Simulation summary

Task: estimate the MACE-MPA-0 (machine-learned potential) result for ordered Cd0.5Zn0.5In2O4 (F-43m) (remark: without LO-TO splitting).
Answer: maximum zone-center phonon frequency (no LO-TO splitting) 596 cm⁻¹

Q: What does DFT (r2SCAN) give for MgN2 (I4/mmm) (remark: without LO-TO splitting)?
A: The maximum zone-center phonon frequency (no LO-TO splitting) is 1533 cm⁻¹.

Task: estimate the DFT (r2SCAN) result for BaIn2 (P4/nmm) (-1.5% uniaxial strain along [110]) (remark: without LO-TO splitting).
Answer: maximum zone-center phonon frequency (no LO-TO splitting) 132 cm⁻¹

Q: What does PET-MAD-S 1.6 (machine-learned potential) give for copper monoxide (F-43m) (remark: without LO-TO splitting)?
A: The maximum zone-center phonon frequency (no LO-TO splitting) is 297 cm⁻¹.
When CuO (monoclinic tenorite, C2/c) is measured, the highest zone-centre phonon is 633.5 cm⁻¹ (powder, in situ Raman).

Task: estimate the DFT (r2SCAN) result for ScInSn (F-43m) (remark: without LO-TO splitting).
Answer: maximum zone-center phonon frequency (no LO-TO splitting) 160 cm⁻¹

Task: estimate the DFT (PBEsol) result for ordered Sn0.5Ge0.5O2 (Cmmm) (remark: without LO-TO splitting).
Answer: maximum zone-center phonon frequency (no LO-TO splitting) 773 cm⁻¹

Q: What does DFT (PBE) give for a nanosheet of PbZnTe2 (remark: without LO-TO splitting)?
A: The maximum zone-center phonon frequency (no LO-TO splitting) is 197 cm⁻¹.

Q: What does Stillinger-Weber (force field) give for a nanosheet of molybdenum(IV) selenide (-2.4% in-plane uniaxial strain perpendicular to the shortest lattice vector) (remark: without LO-TO splitting)?
A: The maximum zone-center phonon frequency (no LO-TO splitting) is 403 cm⁻¹.

Task: estimate the DFT (r2SCAN) result for CsAuSe (Cmcm) (+2.25% biaxial strain in (001), no Poisson relaxation) (remark: without LO-TO splitting).
Answer: maximum zone-center phonon frequency (no LO-TO splitting) 226 cm⁻¹

Q: What does SevenNet-0 (machine-learned potential) give for GaKO2 (P6_3/mmc) (remark: without LO-TO splitting)?
A: The maximum zone-center phonon frequency (no LO-TO splitting) is 551 cm⁻¹.

Q: What does rev-vdW-DF2 give for InScAsCl (R3m) (remark: without LO-TO splitting)?
A: The maximum zone-center phonon frequency (no LO-TO splitting) is 362 cm⁻¹.

Q: What does DFT (PBEsol) give for ordered Cs0.5K0.5Br0.5I0.5 (P4mm) (remark: without LO-TO splitting)?
A: The maximum zone-center phonon frequency (no LO-TO splitting) is 94 cm⁻¹.

Task: estimate the MACE-MPA-0 (machine-learned potential) result for HfGa (P-6m2) (remark: without LO-TO splitting).
Answer: maximum zone-center phonon frequency (no LO-TO splitting) 155 cm⁻¹

Q: What does SevenNet-l3i5 (machine-learned potential) give for ordered Ca3Sn0.5Ge0.5O (P4/mmm) (remark: without LO-TO splitting)?
A: The maximum zone-center phonon frequency (no LO-TO splitting) is 304 cm⁻¹.

Q: What does PET-OMAD-S (machine-learned potential) give for TaVN (P4/nmm) (remark: without LO-TO splitting)?
A: The maximum zone-center phonon frequency (no LO-TO splitting) is 575 cm⁻¹.

Q: What does DFT (PBE) give for V2Ni (Fm-3m) (under 6 GPa) (remark: without LO-TO splitting)?
A: The maximum zone-center phonon frequency (no LO-TO splitting) is 242 cm⁻¹.